DFT results

Formula	Symmetry	System	Method	Volume [A^3/atom]	observed
rock-salt indium mononitride	Fm-3m	-	PBE	13.4	InN (P63mc): volume 15.39 Å³/atom (diffraction)
InGaPAs	P3m1	-	LDA	23.7	-
PtPdSi2	P21/m	-	PBE	15.4	-
NiZnAl2	P21/m	-	PBE	14.4	-
tin dibromide	P4_2/mnm	-	SCAN	36.2	-
NbSi2C2Sn	Imm2	at 3 GPa	r²SCAN	14.5	-
Cs2Pt3S2Se2	Fmm2	ε_biax = +1% in the (001) plane	PBEsol	27.7	-
CaF2	Pnma	-	MACE-MPA-0 (machine-learned potential)	13.0	CaF2 (Fm-3m): volume 13.59 Å³/atom (diffraction)
Al4HfGeSi2O14	Cm	-	PBEsol	10.8	-
SrLaFe2O6	P4/mmm	collinear AFM, moments changing sign from one (001) plane to the next	PBE	11.8	-
Sc5In2N7	Immm	Immm configuration, 43% heteroatomic pairs	PBEsol	11.6	-
germanium(II) fluoride	Pnma	-	LDA	14.2	GeF2 (P212121): volume 16.73 Å³/atom (diffraction)
Ba2RuTaO6	Fm-3m	-	MACE-MPA-0 (machine-learned potential)	13.8	-
NbVN2	P3m1	-	PET-MAD-S 1.6 (machine-learned potential)	11.8	-
Rb3K3Ag2O2	P-4m2	-	SevenNet-0 (machine-learned potential)	33.2	-
Zr4CrC2N3	I4/mmm	-	SevenNet-0 (machine-learned potential)	12.0	-
RhCoAl2	P4/mmm	-	PBE	12.6	-
Ge4SSe2Te	Pm	-1% [010] uniaxial strain	rev-vdW-DF2	24.2	-
Cu2FeSnSe4	I-42m	-1% uniaxial strain along [110]	MACE-MPA-0 (machine-learned potential)	23.5	-
SiGe	P3m1	-	PBE	22.1	-
SiGe7	P-43m	ε_biax = -1% in the (110) plane	PBEsol	22.2	-
GaAlP2	R3m	ε_biax = +1.5% in the (0001) plane	MACE-MPA-0 (machine-learned potential)	21.3	-
gallium monophosphide	-	ε_biax = +1% in the (110) plane	PET-OMAD-S (machine-learned potential)	20.4	unstrained GaP (F-43m): volume 20.24 Å³/atom (diffraction)
Mg2TiGeO6	R3	-	PET-OMat-S (machine-learned potential)	10.3	-